With DFT (r2SCAN), we obtain for ScTiO [P4/nmm] a largest local moment of 0.60 μB, a J_s of 0.00 T, a magnitude of the spin polarisation of the Fermi-level density of states of 0.00 % and a ferromagnetic stabilization energy relative to the lowest competing magnetic order of -32 meV per magnetic atom.
With r2SCAN+rVV10, we obtain for GaVF6 [R-3] (remark: the magnetic order is undecided) a largest local moment of 1.54 μB, a J_s of 0.25 T and a ferromagnetic stabilization energy relative to the lowest competing magnetic order of 0.0 meV per magnetic atom.
In experiments on Na5Cr3F14 (α), the saturation moment per atom is 0.135 μB (powder, extrapolated to 0 K). With r2SCAN+U, we obtain for Na5Cr3F14 [P21/c] (remark: the magnetic order is undecided) a largest local moment of 2.40 μB, a J_s of 0.00 T and a ferromagnetic stabilization energy relative to the lowest competing magnetic order of -1 meV per magnetic atom.
In experiments on Co2TiGa (Fm-3m), the saturation moment per atom is 0.2 μB (L2_1). Calculations on L21 Co2TiGa with DFT (r2SCAN) yield a largest local moment of 1.17 μB, a J_s of 0.00 T, a magnitude of the spin polarisation of the Fermi-level density of states of 0.00 % and a ferromagnetic stabilization energy relative to the lowest competing magnetic order of -41 meV per magnetic atom.
Calculations on MnVO4 [Imma] with r2SCAN+U+rVV10 yield a largest local moment of 3.27 μB, a J_s of 0.00 T and a ferromagnetic stabilization energy relative to the lowest competing magnetic order of -37 meV per magnetic atom.
Calculations on AgAlCr4Se8 [F-43m] with DFT (r2SCAN) yield a largest local moment of 2.93 μB, a J_s of 0.46 T and a ferromagnetic stabilization energy relative to the lowest competing magnetic order of 2 meV per magnetic atom.
With DFT (r2SCAN), we obtain for La4Ga3Ge [Pmm2] (remark: the magnetic order is undecided) a largest local moment of 0.17 μB, a J_s of 0.07 T and a magnitude of the spin polarisation of the Fermi-level density of states of 43 %.
With DFT (r2SCAN), we obtain for Ni5Pt3 [P4/mmm] (remark: the magnetic order is undecided) a largest local moment of 0.96 μB, a J_s of 0.58 T, a magnitude of the spin polarisation of the Fermi-level density of states of 66 % and a ferromagnetic stabilization energy relative to the lowest competing magnetic order of 4 meV per magnetic atom.
Calculations on MnPd6Zn5 [Cmmm] with DFT (r2SCAN) yield a largest local moment of 4.13 μB, a J_s of 0.00 T, a magnitude of the spin polarisation of the Fermi-level density of states of 0.00 % and a ferromagnetic stabilization energy relative to the lowest competing magnetic order of -35 meV per magnetic atom.
Calculations on α-MnB2O4 with r2SCAN+U yield a largest local moment of 4.22 μB, a J_s of 0.00 T and a ferromagnetic stabilization energy relative to the lowest competing magnetic order of -8 meV per magnetic atom.
With r2SCAN+rVV10, we obtain for Mn2FeO5 [Cmcm] a largest local moment of 3.71 μB, a J_s of 0.27 T, a magnitude of the spin polarisation of the Fermi-level density of states of 100 % and a ferromagnetic stabilization energy relative to the lowest competing magnetic order of -87 meV per magnetic atom.
Calculations on Na4Mn3Sb2O10 [P-1] with r2SCAN+U (remark: the magnetic order is undecided) yield a largest local moment of 4.20 μB, a J_s of 0.26 T and a ferromagnetic stabilization energy relative to the lowest competing magnetic order of -24 meV per magnetic atom.
Calculations on NbTcAl [Amm2] with DFT (r2SCAN) (remark: the magnetic order is undecided) yield a largest local moment of 0.19 μB, a J_s of 0.03 T, a magnitude of the spin polarisation of the Fermi-level density of states of 3 % and a ferromagnetic stabilization energy relative to the lowest competing magnetic order of 0.0 meV per magnetic atom.
Calculations on Fe3Pd4 [I4/mmm] with DFT (r2SCAN) yield a largest local moment of 3.30 μB, a J_s of 1.30 T, a magnitude of the spin polarisation of the Fermi-level density of states of 59 % and a ferromagnetic stabilization energy relative to the lowest competing magnetic order of 9 meV per magnetic atom.
In experiments on La2NiTiO6 (P21/c), the ordered moment is 2.05 μB (for Ni, 1.5 K, neutron powder diffraction). Calculations on La2NiTiO6 [P21/m] with r2SCAN+U yield a largest local moment of 1.67 μB, a J_s of 0.00 T and a ferromagnetic stabilization energy relative to the lowest competing magnetic order of -30 meV per magnetic atom.
Calculations on Ca6MnSc(BO3)6 [P-1] with r2SCAN+U (remark: the magnetic order is undecided) yield a largest local moment of 3.35 μB, a J_s of 0.13 T and a ferromagnetic stabilization energy relative to the lowest competing magnetic order of 0.0 meV per magnetic atom.
As measured, Gd2Cl3 (phase not stated) has an ordered moment of 5.5 μB (single crystal, for Gd, Gd1 site (octahedra bases), not saturated at 14.5 K, neutron diffraction). Calculations on Gd2Cl3 [C2/m] with DFT (r2SCAN) yield a largest local moment of 7.19 μB, a J_s of 0.00 T and a ferromagnetic stabilization energy relative to the lowest competing magnetic order of -65 meV per magnetic atom.
With r2SCAN+U, we obtain for Mg9V10O24 [P-1] a largest local moment of 1.56 μB, a J_s of 0.00 T and a ferromagnetic stabilization energy relative to the lowest competing magnetic order of -24 meV per magnetic atom.
Calculations on LiVSi2O6 [C2/c] with r2SCAN+U yield a largest local moment of 1.50 μB, a J_s of 0.00 T and a ferromagnetic stabilization energy relative to the lowest competing magnetic order of -16 meV per magnetic atom.
In experiments on NiAs2O6 (P-31m), the ordered moment is 2.11 μB (for Ni). Calculations on NiAs2O6 [P-31m] with r2SCAN+U yield a largest local moment of 1.75 μB, a J_s of 0.00 T and a ferromagnetic stabilization energy relative to the lowest competing magnetic order of -6 meV per magnetic atom.
Calculations on Dy5Mg2 [I4/mmm] with DFT (r2SCAN) (remark: 4f moments left out; the magnetic order is undecided) yield a largest local moment of 0.12 μB, a J_s of 0.00 T, a magnitude of the spin polarisation of the Fermi-level density of states of 0.00 % and a ferromagnetic stabilization energy relative to the lowest competing magnetic order of -2 meV per magnetic atom.
Calculations on ZrMo3N4 [Pm-3m] with DFT (r2SCAN) yield a largest local moment of 1.05 μB, a J_s of 0.08 T, a magnitude of the spin polarisation of the Fermi-level density of states of 9 % and a ferromagnetic stabilization energy relative to the lowest competing magnetic order of -69 meV per magnetic atom.
With DFT (r2SCAN), we obtain for Mn2Au5 [C2/m] a largest local moment of 4.28 μB, a J_s of 0.00 T, a magnitude of the spin polarisation of the Fermi-level density of states of 0.00 % and a ferromagnetic stabilization energy relative to the lowest competing magnetic order of -21 meV per magnetic atom.
Calculations on hexagonal perovskite Ba3NiIr2O9 with DFT (r2SCAN) yield a largest local moment of 1.73 μB, a J_s of 0.34 T, a magnitude of the spin polarisation of the Fermi-level density of states of 100 % and a ferromagnetic stabilization energy relative to the lowest competing magnetic order of 17 meV per magnetic atom.